Calculated properties

DFT (r2SCAN) predicts that EuMgMo₂N₄ (P3̄m1) has a K0 of 244 GPa.

r²SCAN+rVV10 gives K₂PdF₆ (P3̄m1) a K0 of 38 GPa.

r²SCAN+rVV10 predicts that Y₂ScH₃Te₃ (P6̄2m) has a K0 of 77 GPa.

r²SCAN+rVV10 predicts that HgHfSe₂ (R3̄m) has a K0 of 27 GPa.

DFT (r2SCAN) gives chalcopyrite ZnGeAs₂ (I4̄2d) a K0 of 70 GPa.

DFT (r2SCAN) predicts that Sc₃Os₃BeSi₂ (P6̄2m) has a K0 of 183 GPa.

As measured, ZrSiO4 (I41/amd) has a bulk modulus of 227.9 GPa (zircon, single crystal, 298 K, adiabatic, nonmetamict). DFT-PBE gives ZrSiO4 (I41/amd) a K0 of 204 GPa.

r²SCAN+rVV10 gives RuRh2Zn5 (Pnma) a K0 of 177 GPa.

r²SCAN+rVV10 gives NaOH (Cmcm) a K0 of 46 GPa.

DFT (r2SCAN) predicts that YSiF (Cmcm) has a K0 of 105 GPa.

DFT (r2SCAN) gives Li₄CaO₃ (R3̄m) a K0 of 94 GPa.

DFT (r2SCAN) predicts that ZrVGe (P4/nmm) has a K0 of 158 GPa.

In experiments on RuB (P-6m2), the bulk modulus is 261 GPa (powder). DFT (r2SCAN) gives RuB (P6₃/mmc) a K0 of 321 GPa.

DFT (r2SCAN) gives Hg₂CmF₇ (Aem2) a K0 of 87 GPa.

r²SCAN+rVV10 predicts that KAu₃Tl₂As₂ (R3̄m) has a K0 of 36 GPa.

DFT-PBE predicts that Sc₃Hf₃CoGa₂ (P6̄2m) has a K0 of 86 GPa.

DFT-PBE gives Mg2VB6 (P6/mmm) a K0 of 186 GPa.

DFT-PBE gives YMg₃ (R3̄m) a K0 of 40 GPa.

DFT (r2SCAN) gives YHg2 (P6/mmm) a K0 of 74 GPa.

r²SCAN+rVV10 gives Cs₄RaNp₃O₁₂ (Amm2) a K0 of 63 GPa.

DFT (r2SCAN) predicts that NiGaGe (F-43m) has a K0 of 120 GPa.

DFT (r2SCAN) gives cubic MoC (Fm3̄m) a K0 of 349 GPa.

DFT (r2SCAN) gives LuRhS3 (Pnma) a K0 of 104 GPa.

DFT (r2SCAN) gives TiMo₃N₃ (Pm3̄m) a K0 of 329 GPa.